Calculated properties

| compound | symmetry | case | functional | remark | computed band gap [eV] | lab value |
|---|---|---|---|---|---|---|
| Ti2N2O | Cc | (010) surface, 5.1 Å film | PBEsol | - | 1.75 | - |
| tetragonal Cs₂FCl | P4/mbm | - | GW (G0W0@PBE) | - | 7.48 | - |
| monoclinic ordered Ge₀.₅Si₀.₅O₂(010) surface | P2₁/c | 8.7 Å film | r2SCAN+D3(BJ)-ATM | - | 3.85 | - |
| monoclinic Ge₅SiAsP₅ | Cm | two-dimensional crystal, 3 layers | HSE06@PBE | - | 1.07 | - |
| wurtzite magnesium oxide(112̄0) surface | P6₃mc | 8.3 Å film | HSE06 | - | 4.56 | bulk MgO (Fm-3m): band gap 7.8 eV |
| In2AsO5 | P-1 | - | HSE06 | - | 2.54 | - |
| tetragonal LaNi₂Ge₂(100) surface | I4/mmm | 4.2 Å film | r2SCAN | - | 0.00 | bulk LaNi2Ge2 (I4/mmm): band gap 0 eV (a metal, no gap) |
| zinc-blende AlAs | F-43m | (110) surface, 4.1 Å film | PBEsol | - | 1.91 | bulk AlAs (cubic, F-43m): band gap 2.16 eV (indirect) |
| MnZnS2 | P3m1 | (11-20) surface, 3.8 Å film | HSE06 | not the ground state | 3.12 | - |
| 3R-tungsten disulfide | - | two-dimensional crystal, 2 layers | HSE03 | - | 1.77 | WS2 (R3m): optical gap 1.95 eV (film, 1 layer, 295 K, micro-photoluminescence peak) |
| trigonal In₂AlAs₃(112̄0) surface | P3m1 | 4.3 Å film | HSEsol | - | 2.32 | - |
| tetragonal ordered Cs₀.₅Li₀.₅Cl | P4/nmm | - | PBEsol | - | 5.16 | - |
| cubic niobium-tin(111) surface | Pm3̄m | 4.8 Å film | PBE | - | 0.00 | bulk Nb3Sn (A15, Pm-3n): band gap 0 eV (a metal, no gap) |
| MnCoPtNi | - | (110)-oriented film, about 8 Å thick (on the ordered crystal's own axes), with Cu for the outermost Mn | PBEsol | - | 0.00 | - |
| trigonal MgCdAsCl(112̄0) surface | P3m1 | 4.4 Å film | r2SCAN | - | 1.69 | - |
| tetragonal CsKY₂Cd₂N₄ | I4̄2m | - | PW91 | - | 0.26 | - |